Computed values

At the DFT (PBEsol) level, CuMg4O5 (space group I4/mmm, no. 139) (+2% biaxial strain parallel to (001)) shows a unit-cell parameter a of 3.032 angstrom, a c of 20.72 angstrom, a volumetric mass density of 4.196 g/cc, a mean nearest-neighbour (NN) spacing of 2.062 angstrom, a shortest O–X distance (X in the first shell) of 2.033 angstrom and a maximum first-shell bond length around oxygen of 2.144 angstrom.

At the DFT (PBE) level, Ga2Cd3Pt3 (space group Pmm2, no. 25) (uniaxial strain ∥ [001]: +1.6%) shows a unit-cell parameter a of 4.179 angstrom, a lattice constant b of 7.218 angstrom, a volumetric mass density of 11.83 g/cc, a mean nearest-neighbour (NN) spacing of 2.628 angstrom, a shortest Ga–X distance (X in the first shell) of 2.430 angstrom and a maximum first-shell bond length around gallium of 2.938 angstrom.

At the DFT (PBE) level, ordered Ni2In0.4Al0.6 (space group Pnnm, no. 58) shows a unit-cell parameter a of 8.712 angstrom, a lattice constant b of 15.62 angstrom and a c of 2.765 angstrom.

At the DFT (PBEsol) level, MgZn5O6 (space group R3) (+1% biaxial strain in the (0001) plane) shows a unit-cell parameter a of 5.672 angstrom, a c of 15.46 angstrom, a volumetric mass density of 5.171 g/cc, a mean nearest-neighbour (NN) spacing of 1.979 angstrom, a shortest O–X distance (X in the first shell) of 1.975 angstrom and a maximum first-shell bond length around oxygen of 2.000 angstrom.

According to DFT (PBEsol), ordered Sc0.8In0.2N (space group C2/m, no. 12) (uniaxial strain ∥ [010]: -1%) has a unit-cell parameter a of 10.55 angstrom, a lattice constant b of 3.162 angstrom, a c of 7.805 angstrom, a volumetric mass density of 5.330 g/cc, a mean nearest-neighbour (NN) spacing of 2.206 angstrom and a shortest In–X distance (X in the first shell) of 2.299 angstrom.

According to DFT (PBE), ordered Ta0.25Nb0.75P (space group P1, no. 1) has a unit-cell parameter a of 3.345 angstrom, a lattice constant b of 6.183 angstrom, a c of 6.676 angstrom, a volumetric mass density of 7.595 g/cc and a mean nearest-neighbour (NN) spacing of 2.538 angstrom.

At the DFT (PBE) level, L12 ScAl3 (space group Pm-3m) (at 12 GPa) shows a unit-cell parameter a of 3.958 angstrom, a volumetric mass density of 3.371 g/cc, a mean nearest-neighbour (NN) spacing of 2.799 angstrom, a shortest Al–X distance (X in the first shell) of 2.799 angstrom, a maximum first-shell bond length around aluminum of 2.799 angstrom and a (V − V_0)/V_0 of -10.44 %. Measurements on ScAl3 (cubic, Pm-3m) at ambient pressure find a = 4.104 Å. Measurements on ScAl3 (Pm-3m) at ambient pressure find a density of 3.032 g/cm³ (X-ray density).

According to DFT (r2SCAN), Nb2Hf3C5 (space group R-3m, no. 166) (at 10 GPa) has a unit-cell parameter a of 3.194 angstrom, a c of 39.19 angstrom, a volumetric mass density of 11.24 g/cc, a mean nearest-neighbour (NN) spacing of 2.251 angstrom, a shortest C–X distance (X in the first shell) of 2.236 angstrom and a maximum first-shell bond length around carbon of 2.281 angstrom.

At the DFT (PBE) level, Na2CoSnO4 (space group C2/m) shows a unit-cell parameter a of 10.99 angstrom, a lattice constant b of 3.148 angstrom, a c of 5.539 angstrom, a volumetric mass density of 5.058 g/cc, a mean nearest-neighbour (NN) spacing of 2.189 angstrom and a lattice angle β of the conventional cell of 99.83 deg.

At the DFT (PBEsol) level, ordered Cd0.75Zn0.25Te0.5Se0.5 (space group Pm, no. 6) shows a unit-cell parameter a of 7.120 angstrom, a lattice constant b of 4.353 angstrom, a c of 7.572 angstrom, a volumetric mass density of 5.772 g/cc, a mean nearest-neighbour (NN) spacing of 2.586 angstrom and a lattice angle β of the conventional cell of 90.07 deg.

According to DFT (PBEsol), AuCsBr2Cl (space group Cm, no. 8) (+1% biaxial strain parallel to (100)) has a unit-cell parameter a of 10.68 angstrom, a lattice constant b of 10.85 angstrom, a c of 7.776 angstrom, a volumetric mass density of 5.422 g/cc, a mean nearest-neighbour (NN) spacing of 2.693 angstrom and a shortest Cs–X distance (X in the first shell) of 3.793 angstrom.

According to DFT (PBE), Co2Fe2HfY (space group Imm2, no. 44) has a unit-cell parameter a of 4.915 angstrom, a lattice constant b of 5.155 angstrom, a c of 6.999 angstrom, a volumetric mass density of 9.308 g/cc and a mean nearest-neighbour (NN) spacing of 2.602 angstrom.

At the DFT (PBE) level, zinc blende scandium mononitride (space group F-43m, no. 216) (at 4.5 GPa) shows a unit-cell parameter a of 4.846 angstrom, a volumetric mass density of 3.442 g/cc, a mean nearest-neighbour (NN) spacing of 2.098 angstrom and an average distance from the Sc site to its 4 nearest neighbors of 2.098 angstrom. Measurements on ScN (NaCl type, Fm-3m) at ambient pressure find a density of 4.34 g/cm³ (298 K).

According to PBE+U, Sr2YV3O8 (space group P4/mmm) has a unit-cell parameter a of 3.932 angstrom and a c of 11.93 angstrom.

At the DFT (PBE) level, Li4CS6O (space group P31m, no. 157) shows a unit-cell parameter a of 5.668 angstrom, a c of 6.808 angstrom, a volumetric mass density of 2.175 g/cc and a mean nearest-neighbour (NN) spacing of 2.046 angstrom.

At the PBE+D3(BJ) level, ordered W0.25Mo0.75S1.5Se0.5 (space group P3m1, no. 156) (+2% biaxial strain parallel to (0001)) shows a unit-cell parameter a of 3.244 angstrom, a c of 24.30 angstrom, a volumetric mass density of 6.166 g/cc, a mean nearest-neighbour (NN) spacing of 2.438 angstrom, a shortest S–X distance (X in the first shell) of 2.412 angstrom and a maximum first-shell bond length around sulfur of 2.423 angstrom.

At the DFT (PBEsol) level, LaRu3As2 (space group P6/mmm) (-1.6% biaxial strain in the (0001) plane) shows a unit-cell parameter a of 5.564 angstrom, a c of 3.752 angstrom, a volumetric mass density of 9.771 g/cc, a mean nearest-neighbour (NN) spacing of 2.594 angstrom, a shortest La–X distance (X in the first shell) of 3.212 angstrom and a maximum first-shell bond length around lanthanum of 3.752 angstrom.

According to DFT (PBEsol), SnTiN2 (space group R-3m) (at 15 GPa) has a unit-cell parameter a of 3.008 angstrom, a c of 17.05 angstrom, a volumetric mass density of 7.255 g/cc and a mean nearest-neighbour (NN) spacing of 2.161 angstrom.

According to DFT (PBE), Sn2CuAu (space group Pmma, no. 51) (uniaxial strain ∥ [010]: +1.5%) has a unit-cell parameter a of 5.443 angstrom, a lattice constant b of 4.286 angstrom, a c of 7.464 angstrom, a volumetric mass density of 9.497 g/cc, a mean nearest-neighbour (NN) spacing of 2.724 angstrom and a shortest Au–X distance (X in the first shell) of 2.721 angstrom.

According to DFT (PBEsol), ordered Al1.5Ga1.5N2As (space group P3m1, no. 156) (+0.8% biaxial strain parallel to (0001)) has a unit-cell parameter a of 3.414 angstrom, a c of 17.06 angstrom, a volumetric mass density of 4.783 g/cc, a mean nearest-neighbour (NN) spacing of 2.000 angstrom, a shortest As–X distance (X in the first shell) of 2.320 angstrom and a maximum first-shell bond length around arsenic of 2.479 angstrom.

At the DFT (PBE) level, In2GaAlO6 (space group R3) shows a unit-cell parameter a of 5.232 angstrom, a c of 14.23 angstrom, a volumetric mass density of 6.237 g/cc, a mean nearest-neighbour (NN) spacing of 1.984 angstrom, a shortest In–X distance (X in the first shell) of 2.125 angstrom and a maximum first-shell bond length around indium of 2.323 angstrom.

According to PBE+D3(BJ), Ag2H2PCl (space group Pm, no. 6) (-0.5% biaxial strain parallel to (100)) has a unit-cell parameter a of 3.769 angstrom, a lattice constant b of 4.564 angstrom, a c of 6.183 angstrom, a volumetric mass density of 4.535 g/cc, a mean nearest-neighbour (NN) spacing of 1.679 angstrom and a shortest Cl–X distance (X in the first shell) of 1.409 angstrom.

According to PBE+D3(BJ), PbSiN2 (space group P3m1, no. 156) (+1% biaxial strain parallel to (0001)) has a unit-cell parameter a of 3.150 angstrom, a c of 7.109 angstrom, a volumetric mass density of 7.158 g/cc, a mean nearest-neighbour (NN) spacing of 1.893 angstrom, a shortest Pb–X distance (X in the first shell) of 2.251 angstrom and a maximum first-shell bond length around lead of 2.251 angstrom.

According to DFT (PBEsol), TaSbO5 (space group I4mm) (at 12 GPa) has a unit-cell parameter a of 5.267 angstrom, a c of 8.520 angstrom, a volumetric mass density of 5.378 g/cc, a mean nearest-neighbour (NN) spacing of 1.855 angstrom, a shortest Ta–X distance (X in the first shell) of 1.794 angstrom and a maximum first-shell bond length around tantalum of 1.891 angstrom.

At the PBE+U level, GaMnTl2F7 (space group Imma, no. 74) shows a unit-cell parameter a of 7.903 angstrom, a lattice constant b of 10.96 angstrom and a c of 8.435 angstrom.

According to DFT (PBEsol), alpha-trilithium nitride (uniaxial strain ∥ [0001]: -1%) has a unit-cell parameter a of 3.611 angstrom, a c of 3.811 angstrom, a volumetric mass density of 1.344 g/cc, a mean nearest-neighbour (NN) spacing of 1.995 angstrom, a shortest N–X distance (X in the first shell) of 1.905 angstrom and a maximum first-shell bond length around nitrogen of 2.085 angstrom. Experimentally, unstrained Li3N (hexagonal, P6/mmm) has a density of 1.27 g/cm³ (298 K). Experimentally, unstrained Li3N (α, P6/mmm) has a = 3.648, c = 3.875 Å.

According to DFT (PBE), ordered Mg0.75Zn0.25O (space group Cmmm, no. 65) (uniaxial strain ∥ [010]: -2.4%) has a unit-cell parameter a of 6.085 angstrom, a lattice constant b of 8.334 angstrom, a c of 3.045 angstrom, a volumetric mass density of 4.350 g/cc, a mean nearest-neighbour (NN) spacing of 2.081 angstrom and a shortest Zn–X distance (X in the first shell) of 2.096 angstrom.

According to DFT (r2SCAN), In3Au2Pd (space group R3m, no. 160) (at 2 GPa) has a unit-cell parameter a of 4.512 angstrom, a c of 22.13 angstrom, a volumetric mass density of 10.79 g/cc, a mean nearest-neighbour (NN) spacing of 2.713 angstrom, a shortest In–X distance (X in the first shell) of 2.678 angstrom and a maximum first-shell bond length around indium of 3.354 angstrom.

According to DFT (PBEsol), SnCdNa2Te4 (space group I-42m, no. 121) has a unit-cell parameter a of 8.199 angstrom, a c of 7.084 angstrom, a volumetric mass density of 5.492 g/cc and a mean nearest-neighbour (NN) spacing of 2.953 angstrom.

At the DFT (LDA) level, monoclinic Nb6C5 shows a unit-cell parameter a of 5.424 angstrom, a lattice constant b of 9.373 angstrom, a c of 5.414 angstrom, a volumetric mass density of 7.912 g/cc, a mean nearest-neighbour (NN) spacing of 2.127 angstrom and a lattice angle β of the conventional cell of 109.6 deg. When it is measured, a = 5.447, b = 9.435, c = 5.447 Å (diffraction, on the paper's own axes).

At the DFT (r2SCAN) level, Ir3La (space group R-3m, no. 166) (at 12 GPa) shows a unit-cell parameter a of 5.294 angstrom, a c of 26.17 angstrom, a volumetric mass density of 16.84 g/cc, a mean nearest-neighbour (NN) spacing of 2.717 angstrom, a shortest La–X distance (X in the first shell) of 3.057 angstrom and a maximum first-shell bond length around lanthanum of 3.670 angstrom. In the lab, Ir3La (rhombohedral PuNi3 type, R-3m) at ambient pressure shows a = 5.32, c = 26.34 Å (hexagonal setting, diffraction).

According to rev-vdW-DF2, CrInBr3 (space group P2_1/c, no. 14) (-1% biaxial strain parallel to (001)) has a unit-cell parameter a of 4.083 angstrom, a lattice constant b of 14.64 angstrom, a c of 9.393 angstrom, a volumetric mass density of 4.820 g/cc, a mean nearest-neighbour (NN) spacing of 2.662 angstrom and a shortest Cr–X distance (X in the first shell) of 2.503 angstrom.